At the DFT (LDA) level, Zr2TiMoS8 (space group P2/m, No. 10) (-1% uniaxial strain along [100]) shows a DOS within ~0.4 eV of EF of 0.400 states/eV per atom.

According to DFT-r2SCAN, In5BN6 (space group P3m1, No. 156) has a mean atomic volume of 14.2 Å3/atom.

According to HSE06@PBE, tetragonal LiH2N (at 6 GPa) has a theoretical minimum direct band gap of 5.683 eV.

According to DFT-r2SCAN, cobalt monogermanide (space group Pm-3m, No. 221) (on the lattice of RuGe) (remark: doubtful) has a DOS within ~0.2 eV of EF of 0.408 states/eV per atom and a near-EF spin polarization of 16.16 %.

According to PBE+D3(BJ), β-cristobalite silica (space group Fd-3m, No. 227) (-2.4% uniaxial strain along [001]) (remark: doubtful) has a hole eff. mass (directional harmonic avg.) of 1.311 m_0.

At the PET-OMAD-S+D3(BJ) (machine-learned potential) level, HfSi5N8 (space group Pm, No. 6) shows a mean atomic volume of 11.3 Å3/atom.

At the DFT-PBEsol level, potassium iodide (space group Fm-3m, No. 225) (at 4.5 GPa) shows a theoretical minimum direct band gap of 4.436 eV. In the lab, KI (Fm-3m) at ambient pressure shows a band gap of 6.34 eV.

At the DFT-r2SCAN level, a sheet of TaMoS4 shows a WF of 6.09 eV.

According to PBE+D3(BJ), Ag5CuSn6 (space group P-3m1) (-1.5% biaxial strain in the (0001) plane) (remark: doubtful) has an E_strained − E_unstrained of 4.501 meV per atom.

At the DFT-PBE level, alpha-sodium disulfide shows a theoretical minimum direct band gap of 1.705 eV.

According to RPBE, yttrium tantalate (space group I-4m2, No. 119) (remark: doubtful: it includes the strain energy of another functional's geometry) has a formation energy from the elements of -3.07 eV atom⁻¹. In the lab, YTaO4 (M' monoclinic, P2/c) shows a formation enthalpy of -2067 kJ/mol (powder, 298 K, oxide melt solution calorimetry with literature oxide enthalpies).

According to DFT-PBEsol, Cd3SeTe2 (space group Cm, No. 8) has a mean atomic volume of 32.1 Å3/atom.